Simulation summary

Experiment gives unstrained Sr3SiO (Pnma) a band gap of 0.84 eV (powder, diffuse reflectance). We ran HSE06 on orthorhombic antiperovskite Sr3SiO (-1.2% biaxial strain in the (001) plane) and found that its theoretical band gap is 0.81 eV.
When intermetallic Au2Cu3 (I4/mmm, no. 139) is calculated with BEEF-vdW, the volume is 14.9 Å³/atom.
We ran PBEsol+DMFT on intermetallic MnFe2Co (I4/mmm, no. 139) and found that its largest lasting moment of a d shell in the paramagnet is 1.144 μB, its largest instantaneous moment of a d shell is 2.360 μB and its mass enhancement of the quasiparticles is 2.197.
We ran MACE-MPA-0 (machine-learned potential) on intermetallic NbV5 (P-3m1, no. 164) and found that its elastic constant C44 is 54.31 GPa, its Poisson's ratio (Hill average) is 0.437, its longitudinal speed of sound in a polycrystal is 5.484 km/s, its transverse speed of sound in a polycrystal is 1.839 km/s and its elastic Debye temperature is 257.4 K.
When NaNCO (R3m, no. 160) (+2.4% biaxial strain in the (0001) plane, other dimensions held) is calculated with PBEsol, the mean distance to the nearest neighbour is 1.520 Å, the shortest distance from Na to its first shell of neighbours is 2.464 Å and the longest distance from Na to its first shell of neighbours is 2.539 Å.
Experiment gives Ta3O8 (Pmma) a = 16.702, b = 3.84, c = 8.929 Å (diffraction, on the paper's own axes). We ran r2SCAN on the tantalum oxide Ta3O8 (Pmma, no. 51) and found that its lattice constant a is 16.85 Å, its lattice constant b is 3.883 Å, its lattice constant c is 9.034 Å, its density is 7.537 g/cm³, its mean distance to the nearest neighbour is 1.950 Å and its shortest distance from O to its first shell of neighbours is 1.896 Å.
When HfNbRuNi (P4mm) is calculated with PBEsol, the formation energy is -0.35 eV/atom.
When the lanthanum palladium gallium silicide La2Pd4Ga3Si (P-4m2, no. 115) is calculated with HSE06 (remark: doubtful), the density of states within about 0.2 eV of the Fermi level is 0.427 states/eV per atom.